DFT-PBEsol predicts that monoclinic BaBiBO4 (barium bismuth oxyborate) (space group C2/m) has an energy of formation of -2.3 eV/atom.

DFT-r2SCAN predicts that rhombohedral MgCd2ZnSe4 (space group R3m) has a lowest optical phonon at the zone centre (negative if imaginary) of 28.38 cm⁻¹.

HSEsol predicts that 4H-tin(IV) sulfide (under uniaxial strain of -3.6% in the [11-20] direction) has a theoretical band gap of 1.8 eV. Experiment gives unstrained SnS2 (4-layer polytype, P63mc) a band gap of 2.22 eV (optical absorption).

DFT-PBEsol gives hexagonal CdAg3 (space group P-6m2) a phonon-limited resistivity at 300 K of 4 μΩ cm.

MS-PBEl gives hexagonal Zr2HfN (space group P63/mmc) a volume of 18 Å³/atom.

DFT-r2SCAN gives monoclinic NaIn2GaBr4 (space group P2/m) a density of 4.115 g/cm³, a mean distance to the nearest neighbour of 3.114 Å, a lattice constant a of 7.734 Å, a lattice constant b of 4.435 Å, a lattice constant c of 7.968 Å and a β of the conventional cell of 108.6 °.

MACE-MPA-0 (machine-learned potential) gives Pb3CdS2Se2 (space group R-3m) an energy of formation of -0.5 eV/atom.

r2SCAN-L predicts that cubic MnRhPtZn (space group F-43m) has a volume of 14 Å³/atom.

DFT-PBEsol gives monoclinic HgSb2Se2Cl2 (space group C2/m) a shear modulus (Hill average) of 8.33 GPa, a Young's modulus (Hill average) of 21.89 GPa, a Poisson's ratio (Hill average) of 0.314, a longitudinal speed of sound in a polycrystal of 2.292 km/s and a transverse speed of sound in a polycrystal of 1.194 km/s.

rSCAN gives cubic SrAg4In (space group F-43m) a volume of 21 Å³/atom.

WC gives tetragonal LuSb2O4Cl (space group P4/mmm) a theoretical band gap of 0.7 eV.

rVV10 predicts that monoclinic SnCl2 (tin(II) chloride) (space group C2/m) ((100)-plane biaxial strain: +1.2%) (remark: without LO-TO splitting) has a top optical phonon of 225 cm-1.

DFT-r2SCAN predicts that tetragonal TaNbAg (space group P4/nmm) has an energy of formation of 0.1 eV/atom.

DFT-PBEsol predicts that CsLiSe (space group P-6m2) has a bulk modulus of 23 GPa.

PET-MAD-S 1.6 (machine-learned potential) gives monoclinic Ta10MoW (space group C2/m) ((001)-plane biaxial strain: -1.5%) an energy relative to the unstrained cell of 5.238 meV/atom and a mean in-plane stress, positive in tension of -3.181 GPa.

DFT-PBEsol predicts that MgLaScCd (space group F-43m) (+2% uniaxial strain along [100], other dimensions held) has a lowest optical phonon at the zone centre (negative if imaginary) of 91.57 cm⁻¹.

MACE-MPA-0 (machine-learned potential) predicts that Ti2InN MAX phase has a volume of 15 Å³/atom.

SevenNet-l3i5 (machine-learned potential) gives tetragonal LiFe2SiP (space group I4mm) a shear modulus (Hill average) of 57.38 GPa, a Young's modulus (Hill average) of 153.0 GPa, an elastic constant C11 of 229.3 GPa, an elastic constant C12 of 109.0 GPa, an elastic constant C13 of 121.7 GPa and an elastic constant C33 of 214.6 GPa.

PET-MAD-S 1.6 (machine-learned potential) gives orthorhombic Rh2Ni2Mg3In (space group Fmmm) ((100)-plane biaxial strain: +3%) (remark: without LO-TO splitting) a top optical phonon of 306 cm-1.

r2SCAN+D3(BJ) predicts that orthorhombic SbAsS2F2 (space group Pmn21) has a density of 4.708 g/cm³, a mean distance to the nearest neighbour of 2.297 Å, a lattice constant a of 3.641 Å, a lattice constant b of 6.686 Å, a lattice constant c of 8.659 Å and a mean distance from the As site to its 6 nearest neighbours of 2.467 Å.

SCAN0 predicts that rhombohedral CsNa2Sb (space group R3m) has a theoretical band gap of 1.3 eV.

DFT-PBEsol gives orthorhombic WV2Si6 (space group C222) a density of states within about 0.2 eV of the Fermi level of 0.467 states/eV per atom, a shear modulus (Hill average) of 163.6 GPa, a Young's modulus (Hill average) of 386.9 GPa, a Poisson's ratio (Hill average) of 0.183, a longitudinal speed of sound in a polycrystal of 8.014 km/s and a transverse speed of sound in a polycrystal of 4.994 km/s.

DFT-HSE06 gives orthorhombic YMnAl2 (space group Cmcm) a volume of 20 Å³/atom.

r2SCAN+rVV10 gives monoclinic Sr2CdI6 (space group C2/m) a density of 4.568 g/cm³, a mean distance to the nearest neighbour of 3.129 Å, a lattice constant b of 4.546 Å, a lattice constant c of 10.63 Å, a β of the conventional cell of 102.2 ° and a mean distance from the Cd site to its 6 nearest neighbours of 3.049 Å.

DFT-HSE06 predicts that orthorhombic Mo2Pb3Sb (space group Fmm2) has a lowest optical phonon at the zone centre (negative if imaginary) of 72.12 cm⁻¹.

DFT-r2SCAN predicts that tetragonal Y4Au3Zn (space group P4/mmm) has a lattice constant a of 3.591 Å, a lattice constant c of 14.22 Å, a density of 9.164 g/cm³ and a mean distance to the nearest neighbour of 3.089 Å.

GLLB-SC predicts that orthorhombic PbTi2O5 (space group Pmmn) has a theoretical smallest direct gap of 4.126 eV.

PET-OMat-S (machine-learned potential) gives tetragonal Zr3Au2Ga (space group P4/mmm) a volume of 19 Å³/atom.

PET-MAD-S 1.6 (machine-learned potential) gives tetragonal FrInO2 (space group I-42d) (under uniaxial strain of +2% in the [100] direction) an energy relative to the unstrained cell of 1.775 meV/atom and a uniaxial stress, positive in tension of 1.297 GPa.

DFT-HSE06 predicts that monoclinic MgLaNi2Ga2 (space group C2/m) has a volume of 18 Å³/atom.

mTASK gives HfPtSSe3 (space group P3m1) (at 1.5 GPa) a theoretical band gap of 0.7 eV.

DFT-r2SCAN gives zirconium tin carbide MAX phase a volume of 18 Å³/atom.